We ran r²SCAN+U on Ba₂Mn₂O₅ (No. 55) and found that its computed smallest direct band-gap energy E_g,dir is 1.81 eV. When ordered CuIn₀.₅Al₀.₅Se₂ (No. 121) is calculated with DFT (r2SCAN), the computed smallest direct band-gap energy E_g,dir is 0.43 eV. When CoO₁₀P₂V₂ (No. 14) is calculated with r²SCAN+U, the computed smallest direct band-gap energy E_g,dir is 1.79 eV. When double perovskite CaFeO₆Ti₂ is calculated with r²SCAN+U, the computed smallest direct band-gap energy E_g,dir is 1.30 eV. We ran r²SCAN+rVV10 on NaSe₂Y (No. 166) and found that its computed smallest direct band-gap energy E_g,dir is 3.19 eV. When AgInO₈S₂ (No. 12) is calculated with DFT (r2SCAN), the computed smallest direct band-gap energy E_g,dir is 3.15 eV. We ran DFT (r2SCAN) on ordered ZnSn₀.₅Si₀.₅As₂ (No. 121) and found that its computed smallest direct band-gap energy E_g,dir is 0.40 eV and its computed E_g (with SOC) is 0.30 eV. When AgAsCaO₄ (No. 63) is calculated with DFT (r2SCAN), the computed smallest direct band-gap energy E_g,dir is 2.78 eV. When magnesium cyanamide (No. 194) is calculated with DFT (r2SCAN), the computed smallest direct band-gap energy E_g,dir is 4.58 eV. We ran DFT (r2SCAN) on chalcopyrite zinc germanium nitride and found that its computed smallest direct band-gap energy E_g,dir is 2.04 eV. Measurements on ZnGeN2 (orthorhombic, Pna21) find a band gap of 3.3 eV (direct). We ran DFT (r2SCAN) on PbGaO(BO3) (Pnma) and found that its computed smallest direct band-gap energy E_g,dir is 3.80 eV and its computed E_g (with SOC) is 3.51 eV. We ran r²SCAN+U on Mg₂O₈Ta₂V (No. 15) and found that its computed smallest direct band-gap energy E_g,dir is 1.76 eV and its computed E_g (with SOC) is 1.70 eV. When tin monoxide (No. 31) is calculated with r²SCAN+rVV10, the computed smallest direct band-gap energy E_g,dir is 2.35 eV and the computed E_g (with SOC) is 1.58 eV. In the lab, SnO (P4/nmm) shows a smallest direct gap of 2.27 eV and a band gap of 0.7 eV (indirect, optical absorption). When LaInO3 (P63/mmc) is calculated with DFT (r2SCAN), the computed smallest direct band-gap energy E_g,dir is 2.95 eV. We ran DFT (r2SCAN) on melilite-type Be₂GeO₇Sm₂ (remark: 4f levels left out) and found that its computed smallest direct band-gap energy E_g,dir is 5.28 eV. We ran DFT (r2SCAN) on half-Heusler AsIrTi (No. 216) and found that its computed smallest direct band-gap energy E_g,dir is 1.13 eV and its computed E_g (with SOC) is 0.97 eV. We ran DFT (r2SCAN) on AlGeP (No. 156) and found that its computed smallest direct band-gap energy E_g,dir is 1.43 eV. When W2NCl8 (P-1) is calculated with r²SCAN+U+rVV10, the computed smallest direct band-gap energy E_g,dir is 1.23 eV and the computed E_g (with SOC) is 1.07 eV. When CaCo₃O₁₂V₄ (No. 1) is calculated with r²SCAN+U, the computed smallest direct band-gap energy E_g,dir is 0.90 eV. When orthorhombic holmium chromite is calculated with r²SCAN+U (remark: 4f levels left out), the computed smallest direct band-gap energy E_g,dir is 3.06 eV. When HoCrO3 (Pnma) is measured, the optical gap is 3.29 eV (from a Tauc plot for direct transitions, at an unstated temperature, by diffuse reflectance, on a powder). We ran DFT (r2SCAN) on O₂₀Sn₃Ti₇ (No. 65) and found that its computed smallest direct band-gap energy E_g,dir is 2.11 eV and its computed E_g (with SOC) is 2.11 eV. We ran DFT (r2SCAN) on Ba₃O₉Tm₄ (No. 155) (remark: 4f levels left out) and found that its computed smallest direct band-gap energy E_g,dir is 3.89 eV. When ordered Mg₀.₂₅Cd₀.₇₅O (No. 65) is calculated with DFT (r2SCAN), the computed smallest direct band-gap energy E_g,dir is 0.51 eV. When Fe(C₄H₄N₈)(SCN)₂·2H₂O (No. 2) is calculated with r²SCAN+rVV10, the computed smallest direct band-gap energy E_g,dir is 0.73 eV.